Simulation summary

Formula & Space group & System & Method & Result & measured \\
\hline
diamond-cubic germanium & Fd$\bar{3}$m & - & PBE & mass density 5.058 g/cm^3; nearest-neighbor distance averaged over all atoms 2.493 Å; unit-cell edge length a 5.757 Å; mean Ge–neighbor distance (4 nearest neighbors) 2.493 Å & density 5.323 g/cm³ (at STP), a = 5.66 Å (diamond, 300 K) \\
InTlK$_2$O$_2$Se$_2$ & Pmm2 & 2 + 2 superlattice & PBEsol & mass density 4.658 g/cm^3; nearest-neighbor distance averaged over all atoms 2.381 Å; unit-cell edge length a 3.606 Å; lattice constant b 4.240 Å; unit cell dimension c 27.39 Å; mean In–neighbor distance (2 nearest neighbors) 2.120 Å & - \\
ZrHfSiGeO$_8$ & I$\bar{4}$ & 1 + 1 superlattice & PBEsol & mass density 6.896 g/cm^3; nearest-neighbor distance averaged over all atoms 1.788 Å; unit-cell edge length a 4.792 Å; unit cell dimension c 10.46 Å; mean Zr–neighbor distance (8 nearest neighbors) 2.201 Å; mean Hf–neighbor distance (8 nearest neighbors) 2.176 Å & - \\
ordered In$_{0.5}$Al$_{0.5}$As & Pmc2$_1$ & - & PBEsol & mass density 4.785 g/cm^3; nearest-neighbor distance averaged over all atoms 2.497 Å; unit-cell edge length a 4.142 Å; lattice constant b 7.171 Å; unit cell dimension c 6.815 Å; mean Al–neighbor distance (4 nearest neighbors) 2.466 Å & - \\
Sc$_2$O$_3$ (scandia) & P$\bar{3}$m1 & - & PBE & mass density 4.084 g/cm^3; nearest-neighbor distance averaged over all atoms 2.111 Å; unit-cell edge length a 3.381 Å; unit cell dimension c 5.664 Å; mean Sc–neighbor distance (7 nearest neighbors) 2.228 Å & Sc2O3 (cubic, Ia-3): density 3.864 g/cm³ (298 K) \\
NiCoCuGe$_2$ & Pm & 2 + 2 superlattice & PBE & mass density 8.251 g/cm^3; nearest-neighbor distance averaged over all atoms 2.433 Å; unit-cell edge length a 5.017 Å; lattice constant b 3.872 Å; unit cell dimension c 6.763 Å; angle β between the conventional lattice vectors a and c 90.69 degrees & - \\
WZrSSe$_3$ & P3m1 & 4 + 4 superlattice & rVV10 & mass density 6.588 g/cm^3; nearest-neighbor distance averaged over all atoms 2.610 Å; unit-cell edge length a 3.501 Å; unit cell dimension c 51.67 Å; mean Zr–neighbor distance (6 nearest neighbors) 2.660 Å; mean W–neighbor distance (6 nearest neighbors) 2.583 Å & - \\
zinc-blende GaAs & F-43m & - & r²SCAN & mass density 5.280 g/cm^3; nearest-neighbor distance averaged over all atoms 2.454 Å; unit-cell edge length a 5.667 Å; mean As–neighbor distance (4 nearest neighbors) 2.454 Å & density 5.32 g/cm³ (cubic, 298 K), a = 5.653 Å (sphalerite, 298 K) \\
Al$_3$InAs$_2$P$_2$ & Amm2 & 1 + 1 superlattice & r²SCAN & mass density 3.698 g/cm^3; nearest-neighbor distance averaged over all atoms 2.421 Å; unit-cell edge length a 4.019 Å; lattice constant b 8.018 Å; unit cell dimension c 11.36 Å; mean As–neighbor distance (4 nearest neighbors) 2.486 Å & - \\
Ge2SSe & Cm & - & PBEsol & mass density 5.198 g/cm^3; nearest-neighbor distance averaged over all atoms 2.586 Å; unit-cell edge length a 6.799 Å; lattice constant b 3.839 Å; unit cell dimension c 6.636 Å; angle β between the conventional lattice vectors a and c 109.1 degrees & - \\
Zn2Cd2S2TeSe & P-421m & 2 + 2 superlattice & PBEsol & mass density 5.241 g/cm^3; nearest-neighbor distance averaged over all atoms 2.474 Å; unit-cell edge length a 5.808 Å; unit cell dimension c 11.77 Å; mean Cd–neighbor distance (4 nearest neighbors) 2.610 Å; mean Zn–neighbor distance (4 nearest neighbors) 2.453 Å & - \\
Ge$_2$SnSiO$_8$ & P1 & 2 + 2 superlattice & PBEsol & mass density 3.754 g/cm^3; nearest-neighbor distance averaged over all atoms 1.741 Å; unit-cell edge length a 4.971 Å; lattice constant b 7.347 Å; unit cell dimension c 10.18 Å; mean Si–neighbor distance (4 nearest neighbors) 1.642 Å & - \\
ordered SnS$_{0.25}$Se$_{0.25}$Te$_{0.5}$ & Pm, #6 & - & r²SCAN+rVV10 & mass density 5.967 g/cm^3; nearest-neighbor distance averaged over all atoms 2.802 Å; unit-cell edge length a 4.725 Å; lattice constant b 4.226 Å; unit cell dimension c 11.72 Å; angle β between the conventional lattice vectors a and c 90.36 degrees & - \\
Ni$_2$PdCoGe$_2$Si$_2$ & Pmm2 & 1 + 1 superlattice & r²SCAN & mass density 7.875 g/cm^3; nearest-neighbor distance averaged over all atoms 2.356 Å; unit-cell edge length a 3.216 Å; lattice constant b 6.590 Å; unit cell dimension c 4.817 Å; mean Co–neighbor distance (12 nearest neighbors) 2.651 Å & - \\
ordered Ba$_{0.5}$Sr$_{0.5}$F$_2$ & P4/mmm & 1 + 1 superlattice & PBE & mass density 4.469 g/cm^3; nearest-neighbor distance averaged over all atoms 2.596 Å; unit-cell edge length a 4.280 Å; unit cell dimension c 6.106 Å; mean Ba–neighbor distance (8 nearest neighbors) 2.679 Å; mean Sr–neighbor distance (8 nearest neighbors) 2.579 Å & - \\
PdFeCoNi & Pmmm & - & PBE & mass density 9.428 g/cm^3; nearest-neighbor distance averaged over all atoms 2.563 Å; unit-cell edge length a 3.616 Å; lattice constant b 3.633 Å; unit cell dimension c 3.753 Å; mean Co–neighbor distance (12 nearest neighbors) 2.593 Å & - \\
W2HfTiO8 & Pmma & 2 + 2 superlattice & PBE & mass density 8.547 g/cm^3; nearest-neighbor distance averaged over all atoms 2.000 Å; unit-cell edge length a 6.950 Å; lattice constant b 2.974 Å; unit cell dimension c 13.57 Å; mean Ti–neighbor distance (6 nearest neighbors) 2.039 Å & - \\
Zn$_2$Cu$_2$YCeP$_4$ & Pm & 1 + 1 superlattice & PBE & mass density 5.541 g/cm^3; nearest-neighbor distance averaged over all atoms 2.486 Å; unit-cell edge length a 6.617 Å; lattice constant b 3.998 Å; unit cell dimension c 6.919 Å; angle β between the conventional lattice vectors a and c 90.05 degrees & - \\
InTlCu$_2$S$_4$ & I$\bar{4}$ & - & PBE & mass density 5.311 g/cm^3; nearest-neighbor distance averaged over all atoms 2.388 Å; unit-cell edge length a 5.630 Å; unit cell dimension c 11.33 Å; mean S–neighbor distance (4 nearest neighbors) 2.450 Å & - \\
Ba$_2$AsPBr$_2$ & Pc & 2 + 2 superlattice & PBEsol & mass density 4.628 g/cm^3; nearest-neighbor distance averaged over all atoms 2.783 Å; unit-cell edge length a 9.557 Å; lattice constant b 4.863 Å; unit cell dimension c 9.390 Å; angle β between the conventional lattice vectors a and c 117.3 degrees & - \\
CaBaNCl & R3m & - & PBE & mass density 4.027 g/cm^3; nearest-neighbor distance averaged over all atoms 2.686 Å; unit-cell edge length a 3.862 Å; unit cell dimension c 21.73 Å & - \\
MoHfCN & P3m1 & 3 + 3 superlattice & PBE & mass density 10.81 g/cm^3; nearest-neighbor distance averaged over all atoms 2.240 Å; unit-cell edge length a 3.067 Å; unit cell dimension c 17.00 Å; mean N–neighbor distance (6 nearest neighbors) 2.273 Å; mean C–neighbor distance (6 nearest neighbors) 2.264 Å & - \\
BaSrTi$_2$O$_6$ (BST50) & Pmm2 & 1 + 1 superlattice & PBE & mass density 5.421 g/cm^3; nearest-neighbor distance averaged over all atoms 2.075 Å; unit-cell edge length a 3.956 Å; lattice constant b 7.910 Å; unit cell dimension c 4.078 Å; mean Ba–neighbor distance (12 nearest neighbors) 2.857 Å & - \\
MoTeSe & R3m & - & PBE+D3(BJ) & mass density 7.655 g/cm^3; nearest-neighbor distance averaged over all atoms 2.597 Å; unit-cell edge length a 3.395 Å; unit cell dimension c 19.72 Å; mean Te–neighbor distance (3 nearest neighbors) 2.710 Å & - \\
ordered Mo$_{0.5}$W$_{0.5}$B$_2$ & P$\bar{6}$m2 & 2 + 2 superlattice & PBEsol & mass density 9.865 g/cm^3; nearest-neighbor distance averaged over all atoms 1.934 Å; unit-cell edge length a 3.005 Å; unit cell dimension c 13.91 Å; mean W–neighbor distance (10 nearest neighbors) 2.336 Å; mean Mo–neighbor distance (10 nearest neighbors) 2.330 Å & - \\
layered perovskite Ta$_2$SrLi$_2$O$_7$ & I4/mmm & - & PBEsol & mass density 6.750 g/cm^3; nearest-neighbor distance averaged over all atoms 2.033 Å; unit-cell edge length a 3.948 Å; unit cell dimension c 18.17 Å; mean Ta–neighbor distance (6 nearest neighbors) 1.984 Å & a = 3.95, c = 18.2 Å (diffraction) \\
Sn$_3$HfSe$_4$S$_4$ & R$\bar{3}$m & 2 + 2 superlattice & r²SCAN & mass density 5.347 g/cm^3; nearest-neighbor distance averaged over all atoms 2.624 Å; unit-cell edge length a 7.571 Å; unit cell dimension c 36.74 Å; mean S–neighbor distance (3 nearest neighbors) 2.591 Å; mean Se–neighbor distance (3 nearest neighbors) 2.701 Å & - \\
ordered Zr$_{0.5}$Ti$_{0.5}$Cl$_4$ & P$\bar{1}$ & 2 + 2 superlattice & PBE+D3(BJ) & mass density 2.703 g/cm^3; nearest-neighbor distance averaged over all atoms 2.325 Å; unit-cell edge length a 6.208 Å; lattice constant b 7.289 Å; unit cell dimension c 11.72 Å; mean Ti–neighbor distance (6 nearest neighbors) 2.380 Å & - \\
Pb$_2$NbTaS$_4$ & P$\bar{3}$m1 & 2 + 2 superlattice & PBEsol & mass density 7.981 g/cm^3; nearest-neighbor distance averaged over all atoms 2.565 Å; unit-cell edge length a 3.328 Å; unit cell dimension c 35.41 Å; mean Ta–neighbor distance (6 nearest neighbors) 2.461 Å; mean Nb–neighbor distance (6 nearest neighbors) 2.462 Å & - \\
Ga$_2$NP & R3m & - & PBE & mass density 4.739 g/cm^3; nearest-neighbor distance averaged over all atoms 2.089 Å; unit-cell edge length a 3.560 Å; unit cell dimension c 17.66 Å; nearest-neighbor distance averaged over Ga atoms 2.053 Å & - \\
SnPbTeSe & P4/mmm & - & r²SCAN & mass density 7.107 g/cm^3; nearest-neighbor distance averaged over all atoms 3.139 Å; unit-cell edge length a 4.439 Å; unit cell dimension c 6.314 Å; mean Te–neighbor distance (6 nearest neighbors) 3.145 Å & - \\
Ga$_2$Al$_2$P$_2$AsSb & Cm & 2 + 2 superlattice & PBEsol & mass density 4.101 g/cm^3; nearest-neighbor distance averaged over all atoms 2.409 Å; unit-cell edge length a 13.33 Å; lattice constant b 4.016 Å; unit cell dimension c 6.948 Å; angle β between the conventional lattice vectors a and c 100.1 degrees & - \\